Simulation summary

We ran AM05 on ZnSb2O6 (zinc antimonate) (P4_2/mnm, no. 136) and found that its volume is 11 Å³ per atom. Experimentally, it has a volume of 11.19 Å³/atom (diffraction).
We ran optB86b-vdW on MnPS3 (manganese phosphorus trisulfide) (C2/m, no. 12) and found that its volume is 20 Å³ per atom.
We ran HSEsol on 3R-ZrCl2 (R3m) and found that its volume is 22 Å³ per atom. Experiment gives it a volume of 21.33 Å³/atom (diffraction).
We ran rVV10 on L12 LaPd3 (Pm-3m) and found that its volume is 20 Å³ per atom. Experiment gives it a volume of 18.98 Å³/atom (diffraction).
We ran MS2 on anglesite (lead sulfate) and found that its volume is 13 Å³ per atom.
When titanium silicon carbide MAX phase is calculated with revPBE+D3, the volume is 11 Å³ per atom. Measurements on Ti3SiC2 (P63/mmc) find a volume of 12.06 Å³/atom (diffraction).
We ran AFQMC on zinc-blende ZnSe (F-43m) (on the r2SCAN structure) (remark: in a supercell of 8 atoms, carried to the infinite crystal by the RPA) and found that its volume is 23 Å³ per atom. In the lab, it shows a volume of 22.76 Å³/atom (diffraction).
When NaGe3P3 (Pmc2_1, no. 26) is calculated with r²SCANh, the volume is 23 Å³ per atom. When it is measured, the volume is 22.51 Å³/atom (93 K, diffraction).